1. FeNi2 (Cmcm, No. 63): PBEsol density of states within about 0.4 eV of the Fermi level 0.920 states/eV per atom, spin polarisation near the Fermi level -52.33 %, largest spin moment on one atom 2.637 μB, energy relative to the I4/mmm order -13.21 meV/atom
2. MnFePtNi9 (P4mm), +4.5% shear strain between [001] and [110]: PBEsol density of states within about 0.4 eV of the Fermi level 1.143 states/eV per atom, spin polarisation near the Fermi level -33.84 %, largest spin moment on one atom 3.196 μB, energy relative to the unstrained cell 10.00 meV/atom, shear stress 6.389 GPa
3. CoFeO2 (P3m1, No. 156), uniaxial [0001] strain of +0.75%: PBEsol density of states within about 0.4 eV of the Fermi level 0.981 states/eV per atom, spin polarisation near the Fermi level -79.95 %, largest spin moment on one atom 3.493 μB, energy relative to the unstrained cell 0.124 meV/atom
4. Co8NiTaW2 (Pmm2, No. 25): r2SCAN density of states within about 0.4 eV of the Fermi level 0.482 states/eV per atom, spin polarisation near the Fermi level -19.86 %, largest spin moment on one atom 0.669 μB
5. N6Nb4TaZr (C2/m, No. 12), at 7.5 GPa: r2SCAN density of states within about 0.4 eV of the Fermi level 0.288 states/eV per atom
6. CHfN2Nb2 (Immm, No. 71): PBE density of states within about 0.4 eV of the Fermi level 0.395 states/eV per atom
7. CoAu3Cu2Sn6 (P-3m1): r2SCAN density of states within about 0.4 eV of the Fermi level 0.416 states/eV per atom
8. GaGe2Si (P1, No. 1), P1-ordered, unlike-pair fraction 50%: LDA (remark: doubtful) density of states within about 0.4 eV of the Fermi level 0.342 states/eV per atom
9. C3Hf3N4Nb4 (Cm, No. 8), uniaxial [010] strain of +1%: LDA density of states within about 0.4 eV of the Fermi level 0.335 states/eV per atom
10. FeNiB2 (I41md): MS2 density of states within about 0.4 eV of the Fermi level 0.356 states/eV per atom, spin polarisation near the Fermi level -1.97 %, largest spin moment on one atom 1.168 μB
11. filled skutterudite LaOs4P12: SCAN (remark: doubtful) density of states within about 0.4 eV of the Fermi level 0.221 states/eV per atom
12. MgMn2S4 (Fd-3m, No. 227), uniaxial [110] strain of -1.5%: LDA density of states within about 0.4 eV of the Fermi level 0.659 states/eV per atom, spin polarisation near the Fermi level -86.87 %, largest spin moment on one atom 1.946 μB, energy relative to the unstrained cell 0.954 meV/atom, uniaxial stress, positive in tension -1.224 GPa
13. Co6Ge3NbSi3 (P6mm, No. 183), +3% shear, axes [0001] and [1-100]: PBEsol density of states within about 0.4 eV of the Fermi level 0.680 states/eV per atom, energy relative to the unstrained cell 3.769 meV/atom, shear stress 3.331 GPa
14. W2Re2SSe7 (Pm), +3.6% uniaxial strain along [100], other dimensions held: rVV10 density of states within about 0.4 eV of the Fermi level 0.402 states/eV per atom, energy relative to the unstrained cell 10.66 meV/atom, uniaxial stress, positive in tension 4.386 GPa
15. C2Nb2TaW (P3m1, No. 156), P3m1-ordered, unlike-pair fraction 20%: PBE density of states within about 0.4 eV of the Fermi level 0.388 states/eV per atom, energy relative to the P3m1 order with 40% unlike pairs -0.309 meV/atom
16. CoRh (Imma, No. 74): PBE density of states within about 0.4 eV of the Fermi level 1.475 states/eV per atom, spin polarisation near the Fermi level -24.53 %, largest spin moment on one atom 1.806 μB, energy relative to the R-3m order 2.891 meV/atom
17. Co2Fe3Rh (Pmma, No. 51), uniaxial [001] strain of -0.8%: PBE density of states within about 0.4 eV of the Fermi level 0.822 states/eV per atom, spin polarisation near the Fermi level -57.72 %, largest spin moment on one atom 2.964 μB, energy relative to the unstrained cell 0.318 meV/atom, uniaxial stress, positive in tension -0.917 GPa
18. Ca2In (Pnma, No. 62), -1% equibiaxial strain in (001): PBE+D3(BJ) density of states within about 0.4 eV of the Fermi level 0.776 states/eV per atom
19. iron selenide (FeSe) (Cmme, No. 67): rev-vdW-DF2 density of states within about 0.4 eV of the Fermi level 0.660 states/eV per atom, largest spin moment on one atom 1.365 μB
20. MoN6Ti3V2 (Pmm2, No. 25), cell parameters taken from ZrTi3V2N6: LDA density of states within about 0.4 eV of the Fermi level 0.621 states/eV per atom
21. NbSi7C8 (P3m1): GFN1-xTB (tight binding) density of states within about 0.4 eV of the Fermi level 0.220 states/eV per atom
22. spinel Ni2O4Zn, AFM, alternating (001) planes: revPBE density of states within about 0.4 eV of the Fermi level 0.570 states/eV per atom, largest spin moment on one atom 0.797 μB
23. Al8Cu4Y (I4/mmm, No. 139), +2% biaxial strain in (100), no Poisson relaxation: PBE density of states within about 0.4 eV of the Fermi level 0.292 states/eV per atom, energy relative to the unstrained cell 8.183 meV/atom
24. C2GeSi11 (R3m, No. 160), +1.2% equibiaxial strain in (0001): PBE density of states within about 0.4 eV of the Fermi level 0.080 states/eV per atom
25. GaTe8V4 (F-43m, No. 216): LDA (VWN) density of states within about 0.4 eV of the Fermi level 0.714 states/eV per atom, spin polarisation near the Fermi level 24.44 %, largest spin moment on one atom 1.471 μB
26. Ag2GePbS4 (Ama2, No. 40): PBE density of states within about 0.4 eV of the Fermi level 0.135 states/eV per atom
27. AgAl12NiRh2 (I4/mmm, No. 139), at 2 GPa: PBEsol density of states within about 0.4 eV of the Fermi level 0.352 states/eV per atom
28. GeNiPdSi (Pm, No. 6), at 9 GPa: PBEsol density of states within about 0.4 eV of the Fermi level 0.263 states/eV per atom
29. FeO (I-4m2), at 1.5 GPa: revPBE density of states within about 0.4 eV of the Fermi level 1.130 states/eV per atom, largest spin moment on one atom 2.866 μB; vs experiment: FeO (Fm-3m): ordered moment = 4.03 μB (for Fe, for the composition Fe₀.₉₉O, at 8 K, by neutron diffraction, on a powder)
30. RuCuAl2 (Cmmm), -0.5% biaxial strain in the (100) plane: SCAN density of states within about 0.4 eV of the Fermi level 0.288 states/eV per atom
31. Mo2NbS8Ta (Pm, No. 6), uniaxial [010] strain of -3.6%: r²SCAN+rVV10 density of states within about 0.4 eV of the Fermi level 0.462 states/eV per atom
32. OSn6 (P-31c, No. 163): PBEsol density of states within about 0.4 eV of the Fermi level 0.485 states/eV per atom